First-principles data

[DFT (r2SCAN)] Sc₂N [P6₃mc]: formation energy = -1.43 eV per atom
[DFT (LDA)] HfSe₂ [Pnma]: formation energy = -1.21 eV per atom
[TM] Al₂SnS [I4̄2d]: formation energy = -0.22 eV per atom
[rev-vdW-DF2] Pd₃SeS₃Te₂ [P3m1]: formation energy = -0.29 eV per atom
[GAM] Fe₆GaGe [P4/mmm]: formation energy = -0.19 eV per atom
[DFT (LDA)] ZnAlGaSe2Te2 [C2] (remark: doubtful: it includes the strain energy of another functional's geometry): formation energy = -0.52 eV per atom
[SCAN] K₂ZrPoO₆ [Fm3̄m]: formation energy = -2.10 eV per atom
[r2SCAN-L] La₃NiAl₃Ge₂ [P6̄2m] (remark: doubtful: it includes the strain energy of another functional's geometry): formation energy = -0.70 eV per atom
[SCAN] NiAs-type ZrTe [P6₃/mmc]: formation energy = -0.93 eV per atom
[PET-OMat-S (machine-learned potential)] LiMgLa₂Ir₂Si₄ [C222]: formation energy = -0.74 eV per atom
[DFT (PBEsol)] ordered Mg₀.₂Cd₀.₈S₀.₈Te₀.₂ [I4̄m2]: formation energy = -0.71 eV per atom
[TM] TiNb₆C₂N₅ [Imm2]: formation energy = -1.08 eV per atom
[TPSS] MoNi₂ [P6/mmm] (remark: doubtful: it includes the strain energy of another functional's geometry): formation energy = -0.05 eV per atom
[DFT (PBEsol)] SnGe5S6 [P2/m]: formation energy = -0.29 eV per atom
[DFT (PBEsol)] Cu₂GeS₃ [Cm], ordered Cm structure: formation energy = -0.29 eV per atom; vs measured: Cu2GeS3 (Cc): formation enthalpy = -213.7 kJ/mol (298 K, EMF with Cu4RbCl3I2 solid electrolyte)
[MS-PBEl] C10H6F2AuI4N2 [P-1] (remark: doubtful: it includes the strain energy of another functional's geometry): formation energy = 0.00 eV per atom